YScAl4N6 (space group Cm, #8) by DFT-PBE => volume 10.2 Å³ per atom
tantalum(V) oxide (space group Pmmn, #59), +1% biaxial strain parallel to (100) by CHGNet 0.3.0+D3(BJ) (machine-learned potential) => volume 14.2 Å³ per atom [experiment: unstrained Ta2O5 (Pmmm): volume = 12.73 Å³/atom (diffraction)]
AlBN2 (space group R3m), +0.5% biaxial strain in the (0001) plane by DFT (LDA) => volume 8.1 Å³ per atom
ZnPb3 (space group P63/mmc, #194) by DFT-r2SCAN => volume 27.8 Å³ per atom
mercuric telluride (space group P3221, #154) by DFT (LDA) => volume 29.0 Å³ per atom [experiment: HgTe (F-43m): volume = 33.85 Å³/atom (diffraction)]
SnGeO4 (space group Pnc2), -3% biaxial strain in the (001) plane by rigid-ion Morse (force field) => volume 10.3 Å³ per atom
ReMo3Se8 (space group Imm2, #44) by r2SCAN+rVV10 => volume 20.7 Å³ per atom
Pb2HfO4 (space group I4/mmm, #139), pressurized to 4 GPa by PET-OMAD-S (machine-learned potential) => volume 14.8 Å³ per atom
HfZrTi2O8 (space group P-4m2) by DFT-PBEsol => volume 12.7 Å³ per atom
MgHgTe2 (space group P3m1, #156) by r2SCAN+D4 => volume 34.2 Å³ per atom
YScAl2N4 (space group Pmm2, #25), -0.75% biaxial strain parallel to (100) by PET-OMAD-S (machine-learned potential) => volume 10.5 Å³ per atom
MnFePtPd (space group Pmmm, #47) by MACE-MPA-0 (machine-learned potential) (remark: not the ground state) => volume 14.4 Å³ per atom
Pb4SSe2Te (space group C2/m, #12), uniaxial strain ε = +1% along [010] by GFN1-xTB (tight binding) => volume 26.1 Å³ per atom
Ta4Nb4SiCN4 (space group C222, #21), -3% biaxial strain parallel to (001) by PET-MAD-S 1.6 (machine-learned potential) => volume 12.7 Å³ per atom
Na2LiAs3S6 (space group P2/m, #10) by DFT-PBE => volume 18.6 Å³ per atom
L12 Pt3Pb (space group Pm-3m, #221) by DFT-PBEsol => volume 16.8 Å³ per atom [experiment: volume = 16.71 Å³/atom (diffraction)]
WMo3S8 (space group Pmm2, #25) by r2SCAN+D3(BJ) => volume 17.9 Å³ per atom
CsAg3O2 (space group P-3m1, #164), +0.8% biaxial strain parallel to (0001) by PET-OMat-S (machine-learned potential) => volume 27.9 Å³ per atom
Li4Ti3V2O12 (space group P-3, #147) by PBE+U => volume 10.2 Å³ per atom
cubic antiperovskite Ca3GeO (space group Pm-3m, #221) by DFT-PBEsol => volume 20.5 Å³ per atom [experiment: volume = 21.14 Å³/atom (diffraction)]
MnP-type nickel monosilicide (space group Pnma, #62), uniaxial strain ε = -1% along [001] by DFT-PBE => volume 12.2 Å³ per atom [experiment: unstrained NiSi (Pnma): volume = 12.10 Å³/atom (diffraction)]
MgZnO2 (space group Pmmn, #59), uniaxial strain ε = +1.2% along [001] by DFT-r2SCAN => volume 9.6 Å³ per atom
YSc2InN4 (space group P2/m), +0.75% biaxial strain in the (001) plane by MACE-MPA-0 (machine-learned potential) => volume 12.8 Å³ per atom
HfRuN2 (space group P-3m1) by DFT-PBEsol => volume 10.8 Å³ per atom